Task: estimate the DFT (PBEsol) result for Sb substituting for Te in BaH2TeO2F4 (space group Pmn21) (1 in 4).
Answer: theoretical largest eigenvalue gap in the neighborhood of the Fermi level 2.873 eV and theoretical electronic gap between occupied and empty levels 0.551 eV
In the lab, undoped BaH2TeO2F4 (Pmn21) shows an optical gap of 5.9 eV.

Task: estimate the CAM-B3LYP result for Cd$_4$Zn$_2$STe$_5$ (space group Cm, no. 8).
Answer: theoretical largest eigenvalue gap in the neighborhood of the Fermi level 3.822 eV and theoretical electronic gap between occupied and empty levels 3.822 eV

Q: What does DFT (PBEsol) give for Ga$_5$SiP$_2$As$_3$Sb (space group Cm, no. 8) (large pair separation)?
A: The theoretical largest eigenvalue gap in the neighborhood of the Fermi level is 0.280 eV and the theoretical electronic gap between occupied and empty levels is 0.000 eV.

Q: What does DD-RSH-CAM give for O-site Cl (2-fold site) in CaP$_2$O$_4$H$_4$ (space group C2/c, no. 15) (1 of 16 replaced) (remark: doubtful)?
A: The theoretical largest eigenvalue gap in the neighborhood of the Fermi level is 5.009 eV.

Q: What does r²SCAN+D3(BJ) give for N-site O (next to 1 Li, 1 Nb and 4 Sc) in LiSc$_2$NbN$_4$ (space group Fmm2, no. 42) (1 of 16 replaced)?
A: The theoretical largest eigenvalue gap in the neighborhood of the Fermi level is 0.830 eV and the theoretical electronic gap between occupied and empty levels is 0.000 eV.

Q: What does MS0 give for chalcopyrite silver aluminum diselenide?
A: The theoretical largest eigenvalue gap in the neighborhood of the Fermi level is 1.770 eV and the theoretical electronic gap between occupied and empty levels is 1.770 eV.
Experimentally, it has a band gap of 2.55 eV (chalcopyrite).

Q: What does hybrid DFT (HSE06) give for Mg-site Rh in zincblende magnesium selenide (1 of 27 replaced) (remark: doubtful)?
A: The theoretical largest eigenvalue gap in the neighborhood of the Fermi level is 2.133 eV.
When undoped MgSe (zinc blende, F-43m) is measured, the band gap is 4.05 eV (300 K).

Q: What does B3PW91 give for a neutral S-on-Sn antisite defect (next to 6 S) in ZrSnS$_3$Se (space group C2/m, no. 12) (24-atom supercell)?
A: The theoretical largest eigenvalue gap in the neighborhood of the Fermi level is 1.199 eV and the theoretical electronic gap between occupied and empty levels is 1.199 eV.

Q: What does DFT (PBEsol) give for a neutral Rb vacancy in Rb2NbSeCl5 (space group I4mm) (36-atom cell)?
A: The theoretical largest eigenvalue gap in the neighborhood of the Fermi level is 1.374 eV and the theoretical electronic gap between occupied and empty levels is 0.000 eV.

Task: estimate the r²SCAN+D3(BJ)-ATM result for InGaSSe (space group R3m, no. 160).
Answer: theoretical largest eigenvalue gap in the neighborhood of the Fermi level 1.054 eV and theoretical electronic gap between occupied and empty levels 1.054 eV

Task: estimate the DSH result for N substituting for O in CsZn2BO3Cl2 (space group R32) (1 in 12) (remark: doubtful).
Answer: theoretical largest eigenvalue gap in the neighborhood of the Fermi level 6.385 eV

Task: estimate the DFT (r2SCAN) result for an atomically thin sheet of Hf$_3$S$_3$Se$_2$Te.
Answer: theoretical largest eigenvalue gap in the neighborhood of the Fermi level 0.929 eV and theoretical electronic gap between occupied and empty levels 0.929 eV

Q: What does hybrid DFT (HSE06) give for Ge-site Mn in germanium diselenide (GeSe$_2$) (space group I-42d, no. 122) (1 of 16 replaced)?
A: The theoretical largest eigenvalue gap in the neighborhood of the Fermi level is 1.179 eV, the theoretical electronic gap between occupied and empty levels is 0.492 eV, the net μ$_{spin}$ per cell is 3 Bohr magnetons and the maximum local spin moment is 3.864 Bohr magnetons.
As measured, undoped GeSe2 (amorphous, glass) has an optical gap of 2.24 eV (approximate).

Q: What does HSE12s give for Lu-site Ir in lutetium orthovanadate (LuVO$_4$) (space group C2/c, no. 15) (1 of 4 replaced)?
A: The theoretical largest eigenvalue gap in the neighborhood of the Fermi level is 2.984 eV and the theoretical electronic gap between occupied and empty levels is 2.984 eV.
When undoped LuVO4 (I41/amd) is measured, the band gap is 3.76 eV (optical absorption).

Task: estimate the TASK result for CuHg$_2$BS$_4$ (space group I-4, no. 82).
Answer: theoretical largest eigenvalue gap in the neighborhood of the Fermi level 0.747 eV and theoretical electronic gap between occupied and empty levels 0.747 eV

Q: What does GW (G0W0 from PBE) give for potassium tantalum oxide (KTaO$_3$) (space group Pm-3m, no. 221)?
A: The theoretical largest eigenvalue gap in the neighborhood of the Fermi level is 3.301 eV and the theoretical electronic gap between occupied and empty levels is 3.301 eV.
Experimentally, it has a band gap of 3.5 eV (perovskite).